Calculated properties

At the r²SCAN level, a neutral B vacancy (site 1 of 3) in ThTiB4 in Cmmm (24-atom cell, from the pure elements) shows a formation enthalpy of 3.06 eV.
At the r²SCAN level, the (010) surface of Ta2WCN2 in Amm2 (17.5 Å film) shows a calculated band gap of 0.00 eV.
According to MACE-MPA-0 (machine-learned potential), a two-dimensional crystal of 1T-platinum(IV) selenide in P-3m1, #164 (thickness 1 layer) (remark: doubtful: it includes the strain energy of another functional's geometry) has a formation enthalpy of -0.36 eV per atom.
At the PBE level, a (10-10) surface slab of NbN (niobium mononitride) (~8 Å thick, outermost Nb replaced by Mo) shows a workfunction of 3.77 eV.
According to PBE, the (1 0 0) surface of PtNiGe in Pmmn, #59 (5.6 Å thin film) has a workfunction of 4.90 eV.
According to PBE, C on the N site (site 1 of 3) in Sc4YAlN6 in C2, #5 (16.7% C doping) has a cell parameter a of 5.575 Å, a lattice parameter b of 9.725 Å, a lattice parameter c of 5.568 Å, an average distance from the impurity site to the 6 nearest atoms of 2.300 Å and a relative change in volume per atom of 2.458 %.
At the PBE level, HfZrTi2Ge4Si4 in C2, #5 shows a V/N of 16.3 Å³/atom.
At the optB86b-vdW level, copper(II) aluminate spinel shows a largest on-site spin moment of 0.635 Bohr magnetons.
According to PBEsol, the (0001) surface of hcp Ni in P63/mmc (12.1 Å film) has an E_surf of 2.24 J/m^2. Experiment gives Ni (Fm-3m) a mean surface energy of 1.94 J/m² (at melting point, in vacuum, zero creep).
According to PBE, the (1 0 0) surface of K4OI2 in I4/mmm, #139 (13.4 Å thin film) has an EA of 1.84 eV.
According to PBE, a neutral N self-interstitial in TiHfCN in R3m, #160 (28-atom simulation cell) has a maximum host-atom displacement of 0.222 Å.
According to PBEsol, the (0 1 0) surface of Ga2AlN3 in Imm2, #44 (9.5 Å thin film) has an EA of 3.85 eV.
According to r²SCAN, Al2In2P2AsSb in Pmm2, #25 has an orientationally averaged effective hole mass (harmonic average) of 0.189 m0.
According to PBEsol, a sheet of NbSe2 in P63/mmc (1 layer) has a workfunction of 5.54 eV. When NbSe2 (P63/mmc) is measured, the work function is 5.9 eV.
At the r²SCAN level, the (0 0 1) surface of CsSeO4 in I41/amd, #141 (3.6 Å thin film) shows an E_surf of 0.14 J/m^2.
According to r²SCAN+rVV10, a two-dimensional crystal of TaW3S8 in Cm, #8 (number of layers: 2) has a calculated band gap of 0.00 eV.